Simulation summary

GFN1-xTB (tight binding) predicts that GeC3Si12 [R3] has a cell volume per atom of 16.0 Å3/atom. PBE+D3(BJ) gives Li₂TeO₃ [C2/c, monoclinic] a cell volume per atom of 13.0 Å3/atom. As measured, Li2TeO3 (C2/m) has a volume of 27.53 Å³/atom (diffraction). DFT-PBE gives ordered Ga₀.₅Al₀.₃₇₅In₀.₁₂₅Sb [P3m1, trigonal] a cell volume per atom of 30.9 Å3/atom. BKS (force field) predicts that rutile-type SiO₂ has a cell volume per atom of 7.6 Å3/atom. Experiment gives SiO2 (P42/mnm) a volume of 7.77 Å³/atom (diffraction). PBE+D3(BJ) predicts that WSSe [Cm, monoclinic] has a cell volume per atom of 18.6 Å3/atom. DFT-PBEsol gives Zr₂Nb₃SiCN₃ [Cm, monoclinic] a cell volume per atom of 12.8 Å3/atom. SevenNet-l3i5+D3(BJ) (machine-learned potential) gives In₆Se₅S [Cm, monoclinic] a cell volume per atom of 29.2 Å3/atom. MACE-MPA-0 (machine-learned potential) gives ZrZn [Pmma, orthorhombic] a cell volume per atom of 18.6 Å3/atom. As measured, ZrZn (Pm-3m) has a volume of 18.56 Å³/atom (diffraction). DFT-PBEsol gives TiO2 [P3121] a cell volume per atom of 19.7 Å3/atom. When TiO2 (P42/mnm) is measured, the volume is 10.41 Å³/atom (diffraction). DFT-PBEsol predicts that HfGeO₄ [Pmn2₁, orthorhombic] has a cell volume per atom of 17.7 Å3/atom. Experiment gives HfGeO4 (I41/a) a volume of 10.34 Å³/atom (diffraction). DFT-r2SCAN gives K2LiAs [Cmcm] a cell volume per atom of 30.3 Å3/atom. DFT-PBE gives ZnTe [F-43m] a cell volume per atom of 29.5 Å3/atom. Experimentally, it has a volume of 28.22 Å³/atom (diffraction). DFT-PBEsol gives Ruddlesden-Popper SrNdCoO₄ [I4mm, tetragonal] a cell volume per atom of 12.0 Å3/atom. PET-OMAD-S (machine-learned potential) gives NbTaMo2 [Fm-3m] a cell volume per atom of 16.3 Å3/atom. PET-MAD-S 1.6+D3(BJ) (machine-learned potential) predicts that ordered CaSe₀.₂₅S₀.₇₅ [Pm-3m, cubic] has a cell volume per atom of 23.5 Å3/atom. DFT-PBE gives zinc-blende SnC [F-43m] a cell volume per atom of 16.4 Å3/atom. DFT-PBE gives ordered In₀.₅Ga₀.₅As [R3m, rhombohedral] a cell volume per atom of 26.7 Å3/atom. PET-OMat-S (machine-learned potential) gives CuAu-I Ga₀.₅Al₀.₅As a cell volume per atom of 23.7 Å3/atom. DFT-PBE gives LaLuSc₂Al₄O₁₂ [C2/m, monoclinic] a cell volume per atom of 11.6 Å3/atom. MACE-MPA-0 (machine-learned potential) gives BiRuO3 [R3c] a cell volume per atom of 12.8 Å3/atom. DFT (LDA) predicts that Sn₃SiGe₃C [P3m1, trigonal] has a cell volume per atom of 23.5 Å3/atom. PET-MAD-S 1.6+D3(BJ) (machine-learned potential) gives InGaSe2 [P-3m1] a cell volume per atom of 26.9 Å3/atom. DFT-PBEsol gives Ca₂AsBr [P3m1, trigonal] a cell volume per atom of 30.8 Å3/atom. DFT-PBEsol predicts that ordered Al₀.₂₅In₀.₇₅As [P-43m, cubic] has a cell volume per atom of 26.8 Å3/atom. DFT-PBE predicts that W₂TiVO₈ [Cmmm, orthorhombic] (remark: doubtful) has a cell volume per atom of 10.9 Å3/atom. DFT-PBEsol predicts that Mg₃As₂ [Pn-3m, cubic] has a cell volume per atom of 23.4 Å3/atom. As measured, it has a volume of 22.70 Å³/atom (diffraction). DFT-PBEsol gives PdNi2 [P-3m1] a cell volume per atom of 12.0 Å3/atom. DFT (LDA) predicts that Sc₂GaPO₇ [Cm, monoclinic] has a cell volume per atom of 11.7 Å3/atom. PET-MAD-S 1.6 (machine-learned potential) predicts that β-Nb₂N has a cell volume per atom of 13.5 Å3/atom. WC predicts that Pt2Mo-type VNi₂ has a cell volume per atom of 11.0 Å3/atom. Experimentally, it has a volume of 11.57 Å³/atom (diffraction). DFT-r2SCAN gives hexagonal Laves phase CaMg₂ a cell volume per atom of 28.3 Å3/atom. When CaMg2 (P63/mmc) is measured, the volume is 28.62 Å³/atom (diffraction). DFT-PBEsol gives B₃As₂Sb [P3m1, trigonal] a cell volume per atom of 15.1 Å3/atom.